Calculated properties

Task: estimate the rVV10 result for Hf6CoSe2 (P-62m) (remark: without LO-TO splitting).
Answer: maximum zone-center phonon frequency (no LO-TO splitting) 222 cm-1

Task: estimate the PET-MAD-S 1.6+D3(BJ) (machine-learned potential) result for AsCl3 (R-3) (at 2 GPa).
Answer: V/N 25 A^3/atom

Task: estimate the SevenNet-l3i5 (machine-learned potential) result for Cu₅AuSn₂ (#38).
Answer: V/N 16 A^3/atom

Q: What does BLYP give for LiOH (#160)?
A: The G_VRH is 25.55 GPa, the E_Hill is 64.32 GPa, the C11 is 88.41 GPa, the C12 is 31.53 GPa and the C13 is 15.78 GPa.

Task: estimate the MGGAC result for Heusler Co₂FeSi (+3% [111] uniaxial strain).
Answer: net magnetic moment μ 1.5 μ_B/atom
Experimentally, unstrained Co2FeSi (L2_1, Fm-3m) has a saturation moment per atom of 1.5 μB (5 K, bulk, prepared at 1000 C).

Task: estimate the hybrid DFT (HSE06) result for Ni₃Sb (#194).
Answer: D(E) averaged from about 0.2 eV below to about 0.2 eV above E_F 0.472 states/eV per atom

Q: What does DFT (r2SCAN) give for Ba2YInAg2S2Se4 (C2/m) (+1.5% uniaxial strain along [100])?
A: The hole effective mass m_h* harmonically averaged over directions is 0.521 m0, the strain energy is 1.011 meV per atom and the uniaxial stress σ (positive in tension) is 0.837 GPa.

Task: estimate the MACE-MPA-0 (machine-learned potential) result for La₃Al₁₅Hf₅O₃₇ (#9) (remark: without LO-TO splitting).
Answer: maximum zone-center phonon frequency (no LO-TO splitting) 904 cm-1

Task: estimate the DFT-PBEsol result for Ti₅Mo₄Al (#123).
Answer: lowest Γ-point phonon frequency excluding acoustic modes (imaginary reported as negative) 13.59 cm-1

Q: What does LAK give for Fe₇Si₂O₁₂ (#15)?
A: The net magnetic moment μ is 1.4 μ_B/atom.

Task: estimate the MACE-MPA-0+D3(BJ) (machine-learned potential) result for AsSI (#2) (remark: doubtful).
Answer: heat of formation -0.4 eV atom⁻¹

Task: estimate the HSE06+D3 result for Mg₂CdSn₃O₆ (#8) ([100]–[010] shear strain: +2.25%).
Answer: mean nearest-neighbour distance 2.055 Å, shortest Sn nearest-neighbour distance 2.086 Å and maximum first-shell bond length around tin 2.200 Å

Q: What does PET-OMat-S (machine-learned potential) give for Nb3ZrSi2Sn2 (P-6m2)?
A: The V/N is 20 A^3/atom.

Task: estimate the PBEsol+D3(BJ) result for alpha-As.
Answer: V/N 20 A^3/atom
When As (R-3m) is measured, the volume is 21.30 Å³/atom (4 K, diffraction).

Task: estimate the HISS+SOC result for LaIrCu (#74).
Answer: D(E) averaged from about 0.2 eV below to about 0.2 eV above E_F 0.276 states/eV per atom

Q: What does LAK give for CaMgNiGa₂ (#123)?
A: The D(E) averaged from about 0.2 eV below to about 0.2 eV above E_F is 0.447 states/eV per atom.

Q: What does DFT-PBEsol give for Ru₄NiCu₃Al₈ (#38) ((010) biaxial strain, ε_∥ = +1%, ε_⊥ = 0)?
A: The D(E) averaged from about 0.4 eV below to about 0.4 eV above E_F is 0.357 states/eV per atom, the strain energy is 3.004 meV per atom and the mean in-plane stress (negative in compression) is 3.771 GPa.

Task: estimate the DFT-PBEsol result for VCr7 (P4/mmm).
Answer: D(E) averaged from about 0.2 eV below to about 0.2 eV above E_F 0.562 states/eV per atom, G_VRH 127.4 GPa, E_Hill 330.7 GPa, C11 431.6 GPa, C12 237.3 GPa and C13 148.9 GPa

Task: estimate the HISS result for CaPdPO₆ (#149) (biaxially strained by -1.2% in the (0001) plane).
Answer: calculated band gap 0.0 eV

Task: estimate the PET-MAD-S 1.6+D3(BJ) (machine-learned potential) result for Cd4S2SeTe (C2).
Answer: compression modulus 52 GPa

Task: estimate the WC result for MnPtGe (#194).
Answer: net magnetic moment μ 1.1 μ_B/atom
In the lab, MnPtGe (P-62c) shows a saturation moment per atom of 1.1 μB (powder, 1.8 K, SQUID magnetometry).

Q: What does DFT (r2SCAN) give for Mn₂IrO₄ (#10)?
A: The heat of formation is -1.4 eV atom⁻¹.

Q: What does hybrid DFT (HSE06) give for Li₂MgCl₂Br₂ (#65)?
A: The calculated E_g (direct) is 6.305 eV.

Task: estimate the SevenNet-0 (machine-learned potential) result for mu-Mo₆Co₇ (+0.8% [0001] uniaxial strain).
Answer: strain energy 0.498 meV per atom and uniaxial stress σ (positive in tension) 1.544 GPa